Cs3SO4F (P-43m)
functional: SevenNet-l3i5 (machine-learned potential)
atomic volume: 24.2 Å3/atom

AuSr2P (R3m, #160)
functional: LC-ωPBE+SOC
atomic volume: 32.4 Å3/atom

RbBrCl2 (R-3m, #166)
functional: DFT-LDA
atomic volume: 27.2 Å3/atom

SnCoMnZr (F-43m, #216)
functional: r²SCAN+rVV10
atomic volume: 15.0 Å3/atom

KCsSe (P4/nmm, #129)
functional: HSE
atomic volume: 40.5 Å3/atom

C8H14O4 (P1, #1), -0.5% biaxial strain in the (010) plane
functional: MACE-MPA-0+D3(BJ) (machine-learned potential)
remark: doubtful: it relaxed to a cell whose proportions differ from the given one's by over 8%
atomic volume: 9.0 Å3/atom
experimental value: unstrained C8H14O4 (P1): volume 8.53 Å³/atom (296 K, diffraction)

PdSr2CaO5 (Immm, #71)
functional: PET-MAD-S 1.6 (machine-learned potential)
atomic volume: 14.4 Å3/atom

ZrCa2S2Se2 (I4/mmm, #139)
functional: PET-OMat-S (machine-learned potential)
atomic volume: 26.1 Å3/atom